Computed values

crystal  symmetry  case  method  remark  result  experiment
PtPdSi2  Pmc21, No. 26  +1.5% shear strain between [010] and [100]  PET-OMAD-S (machine-learned potential)  -  E_strain 0.741 meV atom⁻¹; shear stress component 1.114 GPa  -
Si2CGe  P3m1, No. 156  -  SCAN  -  ΔH_f 0.3 eV atom⁻¹  -
MgSn3O4  Cm, No. 8  -  DFT (PBE)  -  cell volume per atom 18 Å³/atom  -
Pt  -  -  DFT-LDA  -  stiffness matrix element C44 96.63 GPa  C44 73.4 GPa (single crystal, 300 K, inelastic X-ray scattering)
LaF3  Pnma  +1% uniaxial strain along [100]  HSE06+D3(BJ)-ATM  -  calculated minimum direct band gap 9.591 eV  unstrained LaF3 (P-3c1): band gap 9.7 eV
AuAlN2  R3m, No. 160  -  PET-MAD-S 1.6 (machine-learned potential)  -  bulk elastic modulus 161 GPa  -
Cs2TaNbO6  Pmm2  -2.4% biaxial strain in the (001) plane  PET-MAD-S 1.6+D3(BJ) (machine-learned potential)  -  cell volume per atom 17 Å³/atom  -
CdMnTe2  Cm, No. 8  -1.5% biaxial strain in the (001) plane  DFT (PBEsol)  -  magnetic moment 0.0 Bohr magnetons per atom  -
KYS2  R-3m, No. 166  -1.5% biaxial strain in the (0001) plane  WC  -  calculated VBM–CBM gap 2.3 eV  KYS2 (R-3m): band gap 4.01 eV (doped, band edge in photoluminescence excitation)
HfOS  P213, No. 198  -  HSE06 hybrid DFT  -  calculated VBM–CBM gap 4.0 eV  -
Ni6MoSi6  P6/mmm  -  DFT (PBE)  without LO-TO splitting  highest Γ-point phonon frequency 459 1/cm  -
Mg2Zn2TeSe3  Fmm2, No. 42  -  HSE06@PBE  -  calculated VBM–CBM gap 2.4 eV  -